{"formula": "Pt5Zn", "sg": "P4/mmm", "xc": "MS-B86bl", "density of states within about 0.2 eV of the Fermi level [states/eV per atom]": 1.211}
{"formula": "Fe6Ge4Si2Ti", "sg": "P6/mmm", "case": "+3% uniaxial strain along [1-100]", "xc": "r2SCAN", "remark": "doubtful: this method may have relaxed the cell to another structure than the given one", "volume [Å³/atom]": 13}
{"formula": "Ge6SnSe8", "sg": "R-3", "case": "+1.2% shear strain between [1-100] and [0001]", "xc": "LAK", "remark": "doubtful", "hole mass (harmonic mean over directions) [m_e]": 1.001}
{"formula": "ordered PtS0.2Se1.6Te0.2", "sg": "P3m1", "xc": "MN12-SX", "remark": "doubtful", "calculated smallest direct gap [eV]": 0.971}
{"formula": "Cd5Se4Te", "sg": "R3m", "case": "+0.5% biaxial strain in the (11-20) plane", "xc": "HSE06", "volume [Å³/atom]": 30}
{"formula": "Co2Ge3Si", "sg": "Aem2", "xc": "PET-OMat-S (machine-learned potential)", "shear modulus (Hill average) [GPa]": 60.98, "Young's modulus (Hill average) [GPa]": 158.6, "Poisson's ratio (Hill average)": 0.300, "longitudinal speed of sound in a polycrystal [km/s]": 5.482, "transverse speed of sound in a polycrystal [km/s]": 2.928, "elastic Debye temperature [K]": 402.5}
{"formula": "Hf3ZrSb2As2", "sg": "P-3m1", "case": "+1.5% biaxial strain in the (10-10) plane", "xc": "r2SCAN", "energy relative to the unstrained cell [meV/atom]": 5.571, "mean in-plane stress, positive in tension [GPa]": 2.787}
{"formula": "Fe-Pt-Ni compound FePt3Ni12", "sg": "P4/mmm", "case": "at 6 GPa", "xc": "PBEsol+DMFT", "largest lasting moment of a d shell in the paramagnet [μB]": 2.534, "largest instantaneous moment of a d shell [μB]": 2.752}
{"formula": "Ti3Pd5", "sg": "P4/mmm", "xc": "WC", "calculated band gap [eV]": 0.0}
{"formula": "C3H4I2O2", "sg": "P21/c", "case": "at 1 GPa", "observed": "C3H4I2O2 (P21/c) at ambient pressure: volume = 16.35 Å³/atom (130 K, diffraction)", "xc": "r²SCAN+D3(BJ)-ATM", "volume [Å³/atom]": 15}
{"formula": "manganese telluride MnTe5", "sg": "Cmmm", "xc": "PBEsol", "remark": "not the ground state", "density of states within about 0.2 eV of the Fermi level [states/eV per atom]": 0.427, "spin polarisation near the Fermi level [%]": -11.11, "largest spin moment on one atom [μB]": 3.770, "magnetocrystalline anisotropy per volume (positive for an easy axis) [MJ/m³]": 0.383, "orbital moment of the most magnetic element [μB]": 0.060}
{"formula": "Mn-Ni compound Mn4Ni5", "sg": "I4/mmm", "xc": "r2SCAN", "remark": "not the ground state", "volume [Å³/atom]": 12}
{"formula": "BeGeNa2Sb2", "sg": "P3m1", "xc": "HSE06", "formation energy [eV/atom]": -0.2}
{"formula": "V-Sn compound VSn4", "sg": "I-42m", "case": "+1% uniaxial strain along [100]", "xc": "PET-OMat-S (machine-learned potential)", "volume [Å³/atom]": 25}
{"formula": "CS2", "sg": "Pbcn", "case": "at 1.5 GPa", "xc": "CHGNet 0.3.0+D3(BJ) (machine-learned potential)", "remark": "doubtful: it relaxed to a cell whose proportions differ from the given one's by over 8%", "volume [Å³/atom]": 23}
{"formula": "strontium zirconium tin oxide Sr2ZrSnO6", "sg": "Fm-3m", "xc": "PBEsol+SOC", "calculated band gap [eV]": 4.1}
{"formula": "SSe3TaV", "sg": "P3m1", "xc": "r²SCAN+SOC", "density of states within about 0.2 eV of the Fermi level [states/eV per atom]": 0.546, "largest spin moment on one atom [μB]": 1.366, "largest orbital moment on one atom, in size [μB]": 0.033}
{"formula": "spinel GeMg2O4", "observed": "GeMg2O4 (spinel, Fd-3m): optical gap = 5.1 eV (film, spectroscopic ellipsometry)", "xc": "TPSS", "calculated band gap [eV]": 3.3}
{"formula": "iron selenide Fe3Se4", "sg": "C2/m", "observed": "ordered moment = 2.27 μB (monoclinic Cr3S4 type, powder, for Fe, 4.2 K, neutron diffraction)", "xc": "WC", "density of states within about 0.2 eV of the Fermi level [states/eV per atom]": 0.860, "spin polarisation near the Fermi level [%]": -18.79, "largest spin moment on one atom [μB]": 1.115}
{"formula": "Hf2BiAs", "sg": "R-3m", "xc": "AM05", "lowest optical phonon at the zone centre (negative if imaginary) [cm⁻¹]": 100.8}
{"formula": "Hf5AlC2", "sg": "P-6m2", "xc": "PET-OMat-S (machine-learned potential)", "elastic constant C44 [GPa]": 63.29, "Poisson's ratio (Hill average)": 0.244, "longitudinal speed of sound in a polycrystal [km/s]": 4.513, "transverse speed of sound in a polycrystal [km/s]": 2.624, "elastic Debye temperature [K]": 334.9}
{"formula": "nickel antimonide Ni3Sb2", "sg": "Ibam", "case": "-1% biaxial strain in the (001) plane", "xc": "HISS", "calculated band gap [eV]": 0.0}
{"formula": "titanium platinum boride Ti2Pt6B", "sg": "Fm-3m", "xc": "TM", "magnetic moment [μB/atom]": 0.3}
{"formula": "Pb4S2Se3Zn", "sg": "R-3m", "xc": "r2SCAN", "remark": "doubtful: the cell is unstable against strain in DFT", "elastic constant C11 [GPa]": 58.34, "elastic constant C12 [GPa]": 70.62, "elastic constant C13 [GPa]": 44.61, "elastic constant C33 [GPa]": 89.30, "elastic constant C44 [GPa]": 20.79}
{"formula": "Ca3In3O14Sn2V", "sg": "P321", "xc": "PET-OMAD-S+D3(BJ) (machine-learned potential)", "remark": "without LO-TO splitting", "highest zone-center phonon [cm-1]": 695}
{"formula": "Mn3Ga2VO8", "sg": "C2/m", "xc": "PBE+U", "largest spin moment on one atom [μB]": 4.580}
{"formula": "ordered SnZnTe0.5S0.5Se", "sg": "P3m1", "case": "at 2 GPa", "xc": "r2SCAN", "calculated band gap [eV]": 0.0}
{"formula": "cerium silver antimonide CeAg3Sb2", "sg": "P-3m1", "xc": "WC", "largest spin moment on one atom [μB]": 0.880}
{"formula": "ordered KTa0.5Nb0.5O3", "sg": "R3m", "xc": "r2SCAN", "formation energy [eV/atom]": -2.8}
{"formula": "iron silicide FeSi", "sg": "F-43m", "xc": "LDA", "remark": "doubtful", "energy relative to the P213 structure [meV/atom]": 1390}
{"formula": "calcium magnesium telluride Ca4MgTe5", "sg": "R-3m", "case": "at 6 GPa", "xc": "r2SCAN", "hole mass (harmonic mean over directions) [m_e]": 0.348}
{"formula": "O6TeW", "sg": "P2/m", "xc": "PBE0@PBE", "calculated smallest direct gap [eV]": 3.498}